{"compound": "Sr₃Ga₂As₄", "space_group": "C2/c, No. 15", "method": "DFT-PBEsol", "cell volume per atom [Å3/atom]": 26.3}
{"compound": "Ru₃AgCu₂", "space_group": "P4/mmm, No. 123", "method": "HISS+SOC", "electronic DOS in a window of about ±0.2 eV centered on the Fermi energy [states/eV per atom]": 0.776}
{"compound": "Pb2SnSSe2", "space_group": "P-3m1", "system": "-2% biaxial strain in the (10-10) plane", "method": "DFT-r2SCAN", "remark": "without LO-TO splitting", "maximum zone-center phonon frequency (no LO-TO splitting) [cm⁻¹]": 209}
{"compound": "NbMoRuC", "space_group": "P-6m2, No. 187", "method": "r2SCAN+SOC", "E_f [eV per atom]": -0.20}
{"compound": "CdHfN2", "space_group": "P3m1", "method": "DFT-r2SCAN", "hole effective mass m_h* harmonically averaged over directions [m₀]": 0.391}
{"compound": "Sr₂PtSe", "space_group": "P4/mmm, No. 123", "method": "PET-MAD-S 1.6 (machine-learned potential)", "remark": "without LO-TO splitting", "maximum zone-center phonon frequency (no LO-TO splitting) [cm⁻¹]": 154}
{"compound": "TaMoCN", "space_group": "R3m, No. 160", "method": "PET-OMAD-S (machine-learned potential)", "cell volume per atom [Å3/atom]": 10.5}
{"compound": "α-Sn", "space_group": "Fd-3m, No. 227", "system": "+1.6% uniaxial deformation along [001]", "method": "DFT-r2SCAN", "cell volume per atom [Å3/atom]": 35.6, "observed": "unstrained Sn (Fd-3m): volume = 34.19 Å³/atom (diffraction)"}
{"compound": "RuB", "space_group": "I4₁md, No. 109", "method": "DFT (LDA)", "cell volume per atom [Å3/atom]": 9.8}
{"compound": "KLaTi2O6", "space_group": "P4/mmm", "method": "DFT-HSE06", "calculated minimum direct band gap [eV]": 3.560}
{"compound": "LiCd2AlO4", "space_group": "I-42m", "method": "AM05", "remark": "doubtful", "hole effective mass m_h* harmonically averaged over directions [m₀]": 3.190}
{"compound": "SrCuGe₃", "space_group": "I4mm, No. 107", "system": "with the lattice vectors of SrPtGe₃", "method": "SOGGA", "electronic DOS in a window of about ±0.2 eV centered on the Fermi energy [states/eV per atom]": 0.243}
{"compound": "TiRhAu", "space_group": "C2/c, No. 15", "method": "DFT-PBEsol", "calculated E_g [eV]": 0.00}
{"compound": "BaGeF₆", "space_group": "Fm-3m, No. 225", "method": "DFT (LDA)", "minimum optical phonon frequency ω_min at the Γ point (imaginary modes negative) [cm⁻¹]": -55.13}
{"compound": "BeHg₂Zn₂Te₅", "space_group": "R3m, No. 160", "method": "DFT-PBEsol", "c13 [GPa]": 31.03, "c33 [GPa]": 91.81, "c44 [GPa]": 18.36, "Hill-averaged Poisson ratio": 0.315, "longitudinal sound velocity v_l (polycrystalline) [km s⁻¹]": 3.324, "transverse sound velocity v_t of the polycrystalline aggregate [km s⁻¹]": 1.727}
{"compound": "Al₅N₃O₃", "space_group": "Pmm2, No. 25", "method": "DFT-r2SCAN", "remark": "without LO-TO splitting", "maximum zone-center phonon frequency (no LO-TO splitting) [cm⁻¹]": 1026}